Computed values

compound & space group & case & measured & method & remark & result \\
\hline
CdSnO2 & P21/m & at 4 GPa & - & DFT-r2SCAN & - & calculated E_gap 0.44 eV \\
α-cuprous aluminum tetrachloride & - & - & - & PET-OMat-S (machine-learned potential) & without LO-TO splitting & top zone-centre optical mode 493 cm-1 \\
monoclinic SrSnO2 & P21/m & - & - & DFT (LDA) & without LO-TO splitting & top zone-centre optical mode 560 cm-1 \\
orthorhombic ordered GaP0.75Sb0.25 & Amm2 & uniaxial [100] strain of +0.5% & - & PET-OMAD-S (machine-learned potential) & - & strain energy E_s 0.163 meV per atom; uniaxial stress (tension positive) 0.461 GPa \\
hexagonal LiVF3 & P63/mmc & using the LiTaF3 cell parameters & - & DFT-HSE06 & - & maximum site-projected spin moment 2.321 μB \\
orthorhombic Ni4As3Bi & Pmm2 & uniaxial strain ∥ [100]: -1.5%, transverse dimensions constant & - & DFT-PBE & - & calculated E_gap 0.00 eV \\
SrBiO3 & P21/c & - & - & DFT-PBEsol & - & electron effective mass m* 0.38 m₀ \\
tetragonal CSi3 & P-4m2 & - & - & GFN1-xTB (tight binding) & - & average volume per atom 16.0 Å³ per atom \\
rhombohedral ordered CdSe0.5Te0.5 & R3m & (0001) plane strained biaxially by +2%, remaining dimensions unchanged & - & PBE+D3(BJ) & - & strain energy E_s 7.603 meV per atom; mean biaxial stress (tension positive) 1.817 GPa \\
RuO2 & P42/mnm & - & formation enthalpy = -72.8 kcal/mol (298 K) & DFT-r2SCAN & doubtful: it includes the strain energy of another functional's geometry & heat of formation -1.20 eV/atom \\
AlBNAs & P-6m2 & - & - & HSE06@PBE & - & calculated lowest direct bandgap 1.305 eV \\
hexagonal Cs6Ba3FeSb4 & P63/mmc & - & - & DFT-PBE & - & average volume per atom 44.8 Å³ per atom \\
rhombohedral PbMgSSe & R3m & at 6 GPa & - & PW91 & - & average volume per atom 24.9 Å³ per atom \\
CaIrO3-type sodium magnesium fluoride & - & input structure: Cmcm, No. 63 & - & r²SCAN+rVV10 & - & calculated E_gap 7.94 eV \\
double perovskite tricalcium tungstate & - & +1.6% (001) biaxial strain & Ca3WO6 (P21/c): a = 5.54, b = 5.79 Å (powder XRD, on the paper's own axes) & DFT-PBE & - & cell parameter a 5.671 Å; b 5.959 Å; cell length c 9.754 Å; density 4.917 g/cm^3; average nearest-neighbor distance 2.069 Å; shortest O–X distance (X in the first shell) 1.945 Å \\
InNbO2 & R-3m & - & - & DFT (LDA) & - & DOS within ~0.2 eV of E_F 0.495 states/eV per atom; mean Fermi velocity ⟨v_F⟩ 5.092 10⁵ m/s \\
cubic lithium aluminum hydride & P-43m & - & - & DFT-PBEsol & - & calculated lowest direct bandgap 5.080 eV \\
rhombohedral ordered EuTe0.5Se0.5 & R-3m & - & - & SevenNet-0 (machine-learned potential) & - & stiffness matrix element C44 28.26 GPa; Voigt-Reuss-Hill Poisson ratio ν_VRH 0.258; isotropic aggregate V_P 3.095 km s⁻¹; aggregate shear-wave velocity V_S 1.768 km s⁻¹; θ_D^el 183.6 K \\
orthorhombic BaBiO2Cl & Cmcm & +2% (001) biaxial strain & - & DFT (LDA) & - & softest optical mode frequency at q = 0 (negative if unstable) 73.91 cm-1 \\
monoclinic BeCd4Se2Te3 & Cm & uniaxial [001] strain of -2% & - & HSE06@PBE & - & calculated E_gap 1.39 eV \\
Ag2PdSn & Pm & - & - & DFT-PBE & - & heat of formation -0.17 eV/atom \\
La2Ni2In & P4/mbm & +2.25% shear strain between [100] and [001] & - & DFT-PBE & - & DOS within ~0.2 eV of E_F 0.745 states/eV per atom; strain energy E_s 1.209 meV per atom; shear stress 0.789 GPa \\
monoclinic TaW6 & C2/m & - & - & DFT-r2SCAN & - & shortest W–X distance (X in the first shell) 2.732 Å; d_max from W to its first coordination shell 2.781 Å \\
cubic LuCu2Tl & Fm-3m & - & - & PET-OMAD-S (machine-learned potential) & - & shear modulus (VRH average) 30.80 GPa; Young's modulus (Voigt–Reuss–Hill average) 82.92 GPa; stiffness matrix element C11 114.7 GPa; stiffness matrix element C12 77.16 GPa; stiffness matrix element C44 42.96 GPa; Voigt-Reuss-Hill Poisson ratio ν_VRH 0.346 \\
orthorhombic potassium tetrafluorocobaltate(II) & Fmmm & - & K2CoF4 (I4/mmm): density = 3.22 g/cm³ & DFT-PBE & - & density 3.158 g/cm^3; average nearest-neighbor distance 2.212 Å; cell parameter a 5.854 Å; b 5.855 Å; cell length c 13.08 Å; average nearest-neighbor distance at the 6-coordinate Co site 2.052 Å \\
columbite-type tin dioxide & - & - & SnO2 (P42/mnm): volume = 11.91 Å³/atom (diffraction) & PET-OMat-S (machine-learned potential) & - & average volume per atom 12.4 Å³ per atom \\
orthorhombic NbRh & Pmma & sheared by +1.5% between the [010] and [100] axes & - & SCAN & - & DOS within ~0.2 eV of E_F 0.894 states/eV per atom; mean Fermi velocity ⟨v_F⟩ 4.275 10⁵ m/s \\
Si3Ge2Sn & Imm2 & - & - & DFT-r2SCAN & - & cell parameter a 4.013 Å; b 4.031 Å; cell length c 17.15 Å; density 4.168 g/cm^3; average nearest-neighbor distance 2.435 Å; shortest Sn–X distance (X in the first shell) 2.554 Å \\
rhombohedral AgAl & R-3m & - & - & PET-OMat-S (machine-learned potential) & - & heat of formation -0.05 eV/atom \\
TeMoO6 & P4/mbm & at 5 GPa & - & DFT-r2SCAN & - & ΔV/V_0 -3.288 % \\
trigonal PdTeSe & P3m1 & - & - & rev-vdW-DF2 & - & average volume per atom 22.2 Å³ per atom \\
tetragonal GeBiSbSe4 & I-4m2 & - & - & DFT (LDA) & - & heat of formation -0.19 eV/atom \\